crystal & space group & system & experiment & method & remark & result \\
\hline
Al3O4 & C2/m & - & - & r²SCAN & - & density 3.36 g/cm3; E_compound − E_competing phases 54 meV/atom; cohesive energy 6.26 eV atom⁻¹; N(EF) 0.03 per eV per atom \\
SrYO₂ & P2₁/m, no. 11 & - & - & r²SCAN & - & maximum on-site magnetic moment 0.10 μ_B; spontaneous magnetization 0.00 T; absolute spin polarisation at the Fermi level 6 % \\
Ni₂Pd₇Sb (11-2) surface & C2/m, no. 12 & - & - & r²SCAN & - & work function 4.71 eV \\
GaTi₄SbO₁₂ & P2/m, no. 10 & - & - & r²SCANh & - & calculated electronic band gap 3.47 eV \\
Ti₂Se₅ & P2₁/m, no. 11 & - & - & r²SCAN+rVV10 & - & density 5.27 g/cm3; E_compound − E_competing phases 7 meV/atom; cohesive energy 4.45 eV atom⁻¹ \\
Nb₃₃B₆N₁₄ & P321, no. 150 & - & - & PBEsol & - & density 8.18 g/cm3; E_compound − E_competing phases 41 meV/atom; N(EF) 0.39 per eV per atom \\
Cd₂BeO₃ & Cmc2₁, no. 36 & - & - & HSE06 & - & V/N 12.1 A^3/atom \\
CsCuFe₂Se₄ & Pma2, no. 28 & - & - & r²SCAN & - & maximum on-site magnetic moment 3.42 μ_B; spontaneous magnetization 0.00 T; magnetic energy difference ΔE = E_other − EFM (lowest-energy other order) -387 meV per magnetic atom \\
Te₂SeO₉ & P-3c1, no. 165 & - & - & r²SCAN+rVV10 & - & density 6.22 g/cm3; E_compound − E_competing phases 108 meV/atom; cohesive energy 3.54 eV atom⁻¹ \\
PbMnZrO5 & P3 & - & - & r²SCAN+U+rVV10 & the magnetic order is undecided & maximum on-site magnetic moment 2.67 μ_B; spontaneous magnetization 0.34 T; magnetic energy difference ΔE = E_other − EFM (lowest-energy other order) 0.0 meV per magnetic atom \\
HfO₂ & P-62m, no. 189 & without spin polarization & HfO2 (P21/c): volume 11.53 Å³/atom (diffraction) & r²SCAN & - & V/N 9.7 A^3/atom \\
InCrBr₇ & P6₃/mmc, no. 194 & - & - & r²SCAN+U+rVV10 & - & maximum on-site magnetic moment 3.08 μ_B; spontaneous magnetization 0.00 T; absolute spin polarisation at the Fermi level 0.00 %; magnetic energy difference ΔE = E_other − EFM (lowest-energy other order) -8 meV per magnetic atom \\
CaNiN₂ & C2/m, no. 12 & - & - & r²SCAN & - & heat of formation -0.52 eV atom⁻¹ \\
WCuSi₂ & P4/nmm, no. 129 & - & - & r²SCAN & - & total magnetic moment per atom 0.00 Bohr magnetons per atom \\
PdNbO4 & C2/c & - & - & r²SCAN & - & density 5.75 g/cm3; cohesive energy 5.48 eV atom⁻¹; N(EF) 0.105 per eV per atom \\
NbAs & Pnma, no. 62 & - & - & r²SCAN & - & heat of formation -0.72 eV atom⁻¹ \\
Cr2GeTe3 & P21/m & - & - & r²SCAN+rVV10 & - & density 6.24 g/cm3; E_compound − E_competing phases 28 meV/atom; cohesive energy 3.53 eV atom⁻¹; N(EF) 0.23 per eV per atom \\
SnTcO₄ & I4₁md, no. 109 & - & - & r²SCAN & - & maximum on-site magnetic moment 1.68 μ_B; spontaneous magnetization 0.00 T; magnetic energy difference ΔE = E_other − EFM (lowest-energy other order) -116 meV per magnetic atom \\
YN & P63/mmc & - & YN (Fm-3m): density 5.89 g/cm³ (X-ray density), cohesive energy 1197 kJ/mol (heats of formation) & r²SCAN & - & density 4.98 g/cm3; cohesive energy 6.31 eV atom⁻¹ \\
TiGeO₂ & Pmmn, no. 59 & - & - & r²SCAN+U & - & V/N 13.6 A^3/atom \\
Mn₆SiB₂ & Immm, no. 71 & - & - & r²SCAN & - & calculated electronic band gap 0.00 eV \\
In₂SiS₅ & P6₃/mmc, no. 194 & - & - & r²SCAN+rVV10 & - & V/N 21.6 A^3/atom \\
SrSnO₂ & P4/nmm, no. 129 & - & - & r²SCAN & - & V/N 22.8 A^3/atom \\
ZnV₂O₄ & I4₁/a, no. 88 & - & - & r²SCAN+U & - & bulk modulus K 188 GPa \\
IrV₂O₇ & I4/mcm, no. 140 & - & - & r²SCAN+rVV10 & the magnetic order is undecided & total magnetic moment per atom 0.03 Bohr magnetons per atom \\
CoAl₃O₆ & R32, no. 155 & - & - & r²SCAN+U & - & density 4.61 g/cm3; E_compound − E_competing phases 20 meV/atom \\
Ga₂GeO₅ & P-1, no. 2 & - & - & r²SCAN & - & calculated direct band gap 3.53 eV \\
Tl5PbSi3 & P-3m1 & - & - & r²SCAN & - & V/N 27.7 A^3/atom \\
Mg₄V₄Cr₅Cu₄Zn₃Sn₄ & C2/m, no. 12 & - & - & r²SCAN & - & maximum on-site magnetic moment 3.39 μ_B; spontaneous magnetization 0.00 T; absolute spin polarisation at the Fermi level 0.00 % \\
Cu₆ZnSn & R-3m, no. 166 & - & - & r²SCAN & - & V/N 13.0 A^3/atom \\
BiInS2 & P21/m & (20-1) surface & - & r²SCAN+rVV10 & - & work function 5.03 eV \\
CaMn3O4 & P63mc & - & - & r²SCAN & - & density 4.02 g/cm3; cohesive energy 5.07 eV atom⁻¹ \\